Computed values

## W2MoN3 in R3, -0.8% biaxial strain in the (0001) plane
DFT (PBEsol) results
density of states N(E) averaged over approximately EF ± 0.4 eV: 0.650 states/eV per atom
E_strained − E_unstrained: 2.249 meV atom⁻¹
average in-plane stress (tensile positive): -3.293 GPa

## MgCdNi4O8 in #216
DFT (PBEsol) results
density of states N(E) averaged over approximately EF ± 0.4 eV: 0.523 states/eV per atom
degree of spin polarisation around EF: 73.69 %
maximum atom-resolved spin moment: 0.716 μ_B

## PbTi2SnO6 in #123, at 6 GPa
DFT (PBE) results
V/N: 12.0 Å³/atom

## TaSnSe4, nanosheet, -1% biaxial strain in its plane
AM05 results
density of states N(E) averaged over approximately EF ± 0.2 eV: 0.428 states/eV per atom
E_strained − E_unstrained: 1.536 meV atom⁻¹
avg. in-plane σ2D (tension > 0): -0.756 N/m

## Sc4InN5 in #166
DFT (PBE) results
unit cell dimension a: 3.231 angstrom
unit-cell parameter c: 39.28 angstrom
density ρ: 5.117 g cm⁻³
mean nearest-neighbor separation: 2.268 angstrom
shortest In–X distance (X in the first shell): 2.328 angstrom
first-shell In bond distance (max.): 2.328 angstrom

## Ta3CN2 in #38, -1.5% biaxial strain in the (001) plane, other dimensions held
MACE-MPA-0 (machine-learned potential) results
E_strained − E_unstrained: 11.59 meV atom⁻¹
average in-plane stress (tensile positive): -11.35 GPa

## zinc-blende SiGe
DFT (PBEsol) results
Voigt–Reuss–Hill shear modulus: 57.18 GPa
isotropic Young's modulus in the Voigt–Reuss–Hill (VRH) scheme: 138.8 GPa
energy relative to the Cm phase: 5.04 meV atom⁻¹

## SnGeC14 in #115, +1% biaxial strain in the (001) plane, other dimensions held
RPBE+D3 results
computed Eg^dir: 1.844 eV

## NbTaSi2 in P4/mmm
DFT (PBE) results
formation energy per atom: -0.14 eV per atom

## NbSiC2 in #156
PET-OMat-S (machine-learned potential) results
remark: without LO-TO splitting
top zone-centre optical mode: 771 1/cm

## Cs6OI4 in #167
DFT-LDA results
V/N: 44.5 Å³/atom

## Mo2SSe3, nanosheet, -0.8% biaxial strain in its plane
optB86b-vdW results
CBM effective mass: 0.56 m0

## Cd2Zn2S3Se in R3m, -1.5% uniaxial strain along [0001]
DFT (PBEsol) results
CBM effective mass: 0.11 m0

## KYInTaO6 in #99
MACE-MPA-0+D3(BJ) (machine-learned potential) results
formation energy per atom: -2.70 eV per atom

## Ni8SiGe3 in #187, at 4 GPa
r2SCAN meta-GGA results
V/N: 11.1 Å³/atom

## InGa2P3 in #146, at 1.5 GPa
DFT (PBE) results
V/N: 22.2 Å³/atom

## Sc2InN3 in #71
DFT (PBEsol) results
unit cell dimension a: 3.220 angstrom
cell parameter along the b axis: 4.539 angstrom
unit-cell parameter c: 9.579 angstrom
density ρ: 5.853 g cm⁻³
mean nearest-neighbor separation: 2.225 angstrom

## TaNb3P4 in #5, +3% biaxial strain in the (001) plane, other dimensions held
PET-OMat-S (machine-learned potential) results
remark: without LO-TO splitting
top zone-centre optical mode: 357 1/cm

## Hf4Sn2SiGeO16 in #115, +1.6% uniaxial strain along [110]
r2SCAN meta-GGA results
E_strained − E_unstrained: 1.071 meV atom⁻¹
σ (uniaxial, tension positive): 1.913 GPa

## cubic perovskite PbZrO3
HSEsol results
computed band gap Eg: 3.38 eV

## CaPbZr2O6 in Pmm2
HSE06@PBE results
computed Eg^dir: 4.761 eV

## Ta2NbC3 in #164
DFT (PBEsol) results
electronic DOS g(EF): 0.287 states/eV per atom

## MgHg in #166
SevenNet-l3i5 (machine-learned potential) results
remark: doubtful: it relaxed to a cell whose proportions differ from the given one's by over 8%
V/N: 23.1 Å³/atom
observed: MgHg (Pm-3m): volume 20.35 Å³/atom (diffraction)

## fluorite-type CrH2
DFT (PBE) results
remark: not the ground state
density ρ: 5.182 g cm⁻³
mean nearest-neighbor separation: 1.778 angstrom
unit cell dimension a: 4.106 angstrom
mean bond length between the Cr site and its 8 nearest neighbours: 1.778 angstrom

## FeSi-type RuSi in #198
SevenNet-l3i5 (machine-learned potential) results
Voigt–Reuss–Hill shear modulus: 57.76 GPa
isotropic Young's modulus in the Voigt–Reuss–Hill (VRH) scheme: 150.2 GPa
elastic stiffness c11: 158.6 GPa
elastic stiffness c12: 108.3 GPa
elastic stiffness c44: 99.78 GPa
polycrystalline Poisson's ratio ν (Hill average): 0.300

## PbSiGe2 in #115, -0.5% biaxial strain in the (001) plane
PET-MAD-S 1.6 (machine-learned potential) results
V/N: 26.1 Å³/atom

## ScIn3N4 in #8, +2.4% biaxial strain in the (001) plane
PET-OMat-S+D3(BJ) (machine-learned potential) results
V/N: 15.7 Å³/atom

## CuO in #186
SevenNet-l3i5 (machine-learned potential) results
remark: doubtful: it relaxed to a cell whose proportions differ from the given one's by over 8%; without LO-TO splitting
top zone-centre optical mode: 342 1/cm
observed: CuO (monoclinic tenorite, C2/c): highest zone-centre phonon 633.5 cm⁻¹ (powder, in situ Raman)

## AsPSe3 in #12
PET-OMAD-S+D3(BJ) (machine-learned potential) results
Voigt–Reuss–Hill shear modulus: 31.39 GPa
isotropic Young's modulus in the Voigt–Reuss–Hill (VRH) scheme: 77.61 GPa
polycrystalline Poisson's ratio ν (Hill average): 0.236

## MgHg3Ge2Se8 in #5
DFT (PBE) results
formation energy per atom: -0.37 eV per atom

## wurtzite ZnS
r2SCAN meta-GGA results
computed band gap Eg: 2.59 eV
observed: band gap 3.91 eV (2H, 2 K, gap at Gamma)

## Na6ZnSn2 in #12
DFT (PBE) results
computed band gap Eg: 0.00 eV